DFT results

HSE06 predicts that rhombohedral RbO3I [R3m, #160] (on the lattice of KO3I) has a theoretical lowest direct band-gap energy E_dir of 3.526 eV. When unstrained RbO3I (R3m) is measured, the band gap is 4.0 eV (powder). LDA gives C9H7N3OS [P-1] a theoretical lowest direct band-gap energy E_dir of 2.223 eV. B3LYP predicts that trigonal Zn4HgCdSe6 [P3m1, #156] has a theoretical lowest direct band-gap energy E_dir of 1.300 eV. TM predicts that wurtzite AlN [P63mc] (+4.5% shear strain between [1-100] and [11-20]) has a theoretical lowest direct band-gap energy E_dir of 4.272 eV. In experiments on unstrained AlN (2H, P63mc), the band gap is 6.2 eV (300 K). TASK gives orthorhombic YCa3NP2 [Immm, #71] a theoretical lowest direct band-gap energy E_dir of 1.797 eV. HSE06 predicts that NiAs-type magnesium telluride (+0.5% uniaxial strain along [1-100]) has a theoretical lowest direct band-gap energy E_dir of 2.708 eV, a hole effective mass (harmonic mean over directions) of 0.308 m_e, an elastic strain energy of 0.140 meV per atom and a uniaxial stress (tension positive) of 0.317 GPa. When unstrained MgTe (F-43m) is measured, the band gap is 3.5 eV (quoted in the Experimental column of Table 1). PBEsol gives monoclinic ordered Cd0.5Hg0.25Zn0.25Te [Cm, #8] a theoretical lowest direct band-gap energy E_dir of 0.298 eV. HSE06 gives rhombohedral TlRb4H5 [R-3m, #166] a theoretical lowest direct band-gap energy E_dir of 2.532 eV. B1WC gives TiSn3S7Se [R3m] (+1% uniaxial strain along [0001]) a theoretical lowest direct band-gap energy E_dir of 1.465 eV. HSE06 gives rhombohedral GaSc3Mg2O8 [R-3m, #166] a theoretical lowest direct band-gap energy E_dir of 5.459 eV. r²SCAN gives orthorhombic ScLaMgO4 [Aem2, #39] a theoretical lowest direct band-gap energy E_dir of 4.048 eV. HISS predicts that Li4H16As3PC4O12 [P1] has a theoretical lowest direct band-gap energy E_dir of 7.612 eV. LDA predicts that monoclinic Nb2Li3S11 [C2/c, #15] has a theoretical lowest direct band-gap energy E_dir of 1.016 eV. GW (G₀W₀@r²SCAN) gives cubic ordered Mg0.5Zn0.5Co2S4 [F-43m, #216] (-3% biaxial strain in the (111) plane) a theoretical lowest direct band-gap energy E_dir of 1.440 eV. QSGW gives ScNbO4 [P-4m2] a theoretical lowest direct band-gap energy E_dir of 4.246 eV. In experiments on ScNbO4 (P2/c), the optical gap is 4.8 eV (from a fit with excitons, not a Tauc plot, at room temperature, by diffuse reflectance, on a powder). r²SCAN predicts that SrMg3SnN4 [Cm] has a theoretical lowest direct band-gap energy E_dir of 1.426 eV. HSE06 predicts that monoclinic HfZn3Se2Br6 [P2_1/c, #14] has a theoretical lowest direct band-gap energy E_dir of 3.300 eV. GLLB-SC gives SiF4 [I-43m] a theoretical lowest direct band-gap energy E_dir of 14.49 eV. rMGGAC predicts that Na2Mg2AsP [P-4m2] (on the lattice of Na2Cd2AsP) has a theoretical lowest direct band-gap energy E_dir of 2.309 eV. RS-DDH gives monoclinic C7H8N4S [P2_1, #4] (-1% biaxial strain in the (001) plane) a theoretical lowest direct band-gap energy E_dir of 5.139 eV. HSE06 gives Ag4TeSeS6 [P1] a theoretical lowest direct band-gap energy E_dir of 2.260 eV and a median optical transition energy of 5.436 eV. B1WC predicts that monoclinic TlH2N [P2_1/m, #11] (+0.5% biaxial strain in the (001) plane) has a theoretical lowest direct band-gap energy E_dir of 1.855 eV. HSE06+D3 predicts that rhombohedral COSe [R3m, #160] (at 2 GPa) has a theoretical lowest direct band-gap energy E_dir of 5.076 eV and a hole effective mass (harmonic mean over directions) of 1.850 m_e. r²SCAN+D3(BJ) predicts that monoclinic C8H20Cl4Se2Sn [P2_1/c, #14] has a theoretical lowest direct band-gap energy E_dir of 3.075 eV. mBJ gives monoclinic WMg3N4 [C2/m, #12] (-0.5% biaxial strain in the (001) plane) a theoretical lowest direct band-gap energy E_dir of 3.370 eV. HSE06+D3(BJ) gives alpha-SnO [P4/nmm] (+1.2% uniaxial strain along [110]) (remark: doubtful: the gap is so narrow that the bands may be crossed or inverted) a theoretical lowest direct band-gap energy E_dir of 2.384 eV. As measured, unstrained SnO (P4/nmm) has a smallest direct gap of 2.27 eV. GW (G₀W₀@HSE06) predicts that monoclinic Zn2Sb2O7 [C2/m, #12] (+2.4% uniaxial strain along [001]) has a theoretical lowest direct band-gap energy E_dir of 4.497 eV. PBEsol predicts that orthorhombic B4BiAsSb2 [Amm2, #38] (+1.6% biaxial strain in the (001) plane) has a theoretical lowest direct band-gap energy E_dir of 0.275 eV. HSE06 predicts that α-strontium aluminate has a theoretical lowest direct band-gap energy E_dir of 6.046 eV and a median optical transition energy of 13.04 eV. As measured, it has a band gap of 6.5 eV. GW (G₀W₀@HSE06) predicts that tetragonal ordered W0.75Mo0.25O3 [I4mm, #107] (at 6 GPa) has a theoretical lowest direct band-gap energy E_dir of 1.462 eV. HSE06 predicts that orthorhombic ordered Cd0.5Hg0.5S0.5Se0.5 [Pmm2, #25] has a theoretical lowest direct band-gap energy E_dir of 0.897 eV. HSE06+D3(BJ) gives rock-salt cadmium selenide (remark: doubtful) a theoretical lowest direct band-gap energy E_dir of 2.112 eV. In the lab, CdSe (P63mc) shows a band gap of 1.7 eV (300 K).